Calculated properties

When ZrO2 (monoclinic, P21/c) is measured, the highest zone-centre phonon is 753 cm⁻¹ (powder, Raman spectroscopy). We ran PET-OMAD-S (machine-learned potential) on c-ZrO2 (remark: without LO-TO splitting) and found that its top optical phonon is 561 cm-1. When orthorhombic SnGe2O6 (C222) is calculated with SevenNet-0 (machine-learned potential) (remark: without LO-TO splitting), the top optical phonon is 964 cm-1. When tetragonal MgCuPCl (I-4m2) is calculated with PET-MAD-S 1.6 (machine-learned potential) (remark: without LO-TO splitting), the top optical phonon is 405 cm-1. When unstrained Ge (diamond, Fd-3m) is measured, the highest zone-centre phonon is 300.7 cm⁻¹ (single crystal, 298 K, Raman scattering). When 4H-Ge (P6_3/mmc) (+2.25% biaxial strain parallel to (0001), zero out-of-plane strain) is calculated with DFT (LDA) (remark: without LO-TO splitting), the top optical phonon is 282 cm-1. When hexagonal ZrB2 (P6/mmm) (in the unit cell of TaB2) is calculated with DFT-PBEsol (remark: without LO-TO splitting), the top optical phonon is 863 cm-1. When InGa2As3 (Imm2) (+1.5% uniaxial strain along [001]) is calculated with GFN1-xTB (tight binding) (remark: without LO-TO splitting), the top optical phonon is 251 cm-1. In experiments on unstrained BAs (zinc blende, F-43m), the highest zone-centre phonon is 698 cm⁻¹ (single crystal, 294 K, Raman spectroscopy). When cubic BAs (F-43m) (+0.5% (001) biaxial strain) is calculated with DFT-PBE (remark: without LO-TO splitting), the top optical phonon is 674 cm-1. When cubic ordered Mg0.5Cd0.5 (Fd-3m) is calculated with DFT-r2SCAN (remark: without LO-TO splitting), the top optical phonon is 226 cm-1. When an atomically thin sheet of HfSiTe (biaxial strain ε∥ = +1%) is calculated with optB88-vdW (remark: without LO-TO splitting), the top optical phonon is 322 cm-1. We ran revPBE+D3(BJ) on an atomically thin sheet of Sb2Te3 (remark: without LO-TO splitting) and found that its top optical phonon is 187 cm-1. When orthorhombic ordered GaAs0.25P0.75 (Amm2) is calculated with DFT-PBE (remark: without LO-TO splitting), the top optical phonon is 343 cm-1. When SiC (F-43m) is measured, the highest zone-centre phonon is 797.5 cm⁻¹ (3C (zinc blende), 292 K, FTIR reflectance). We ran DFT-r2SCAN on 3C-SiC (remark: without LO-TO splitting) and found that its top optical phonon is 798 cm-1. In experiments on CuGaS2 (chalcopyrite, I-42d), the highest zone-centre phonon is 372 cm⁻¹ (Raman spectroscopy). We ran PET-OMat-S (machine-learned potential) on CuGaS2 (P4/mmm) (remark: without LO-TO splitting) and found that its top optical phonon is 279 cm-1. When a sheet of AlN is calculated with r²SCAN+rVV10 (remark: without LO-TO splitting), the top optical phonon is 897 cm-1. When rhombohedral ordered InTe0.5Se0.5 (R3m) is calculated with DFT (LDA) (remark: without LO-TO splitting), the top optical phonon is 214 cm-1. We ran SevenNet-l3i5 (machine-learned potential) on trigonal MgSnP2 (P3m1) (remark: without LO-TO splitting) and found that its top optical phonon is 334 cm-1. When B2 TiRu (Pm-3m) (+2.4% uniaxial strain along [110]) is calculated with PW91 (remark: without LO-TO splitting), the top optical phonon is 218 cm-1. We ran GFN1-xTB (tight binding) on tetragonal SnTi3S8 (P-4) (remark: doubtful: it relaxed to a cell whose proportions differ from the given one's by over 8%; without LO-TO splitting) and found that its top optical phonon is 463 cm-1. We ran DFT (LDA) on trigonal ordered CdS0.5Se0.5 (P3m1) (uniaxial strain ∥ [0001]: +1%) (remark: without LO-TO splitting) and found that its top optical phonon is 272 cm-1. When tetragonal Bi2O2BrI (P4mm) is calculated with PBE+D3(BJ) (remark: without LO-TO splitting), the top optical phonon is 441 cm-1. We ran PET-OMat-S (machine-learned potential) on MgFeF4 (Cmmm) (remark: without LO-TO splitting) and found that its top optical phonon is 482 cm-1. We ran Stillinger-Weber (force field) on CdZnSeTe (P3m1) (remark: without LO-TO splitting) and found that its top optical phonon is 298 cm-1. We ran DFT-PBEsol on trigonal ordered Cd0.875Zn0.125Se (P3m1) (remark: without LO-TO splitting) and found that its top optical phonon is 220 cm-1. When RuIrGeSi (P4mm) (+1% biaxial strain in the (001) plane) is calculated with DFT-PBEsol (remark: without LO-TO splitting), the top optical phonon is 386 cm-1.